trigonal ordered WSe0.5Te1.5 (No. 164), P-3m1 site ordering, fraction of unlike pairs = 5% by LDA (remark: doubtful: it includes the strain energy of another functional's geometry) -> energy relative to the P3m1 ordering with 20% unlike pairs 1.643 meV/atom
triclinic Na4SiO4 (No. 2), -3% [010] uniaxial strain by PBE -> cell volume per atom 13.1 Å3/atom [experimental value: unstrained Na4SiO4 (P-1): volume = 12.71 Å³/atom (diffraction)]
trigonal Cu5HgSbO6 (No. 163) by SevenNet-0 (machine-learned potential) -> cell volume per atom 12.6 Å3/atom
rhombohedral AlF3 by PBE -> average high-frequency dielectric constant 1.939